Within DFT (PBEsol), face-centered cubic iridium is found to have a volume of 14.1 Å³ per atom. In the lab, it shows a volume of 14.15 Å³/atom (diffraction).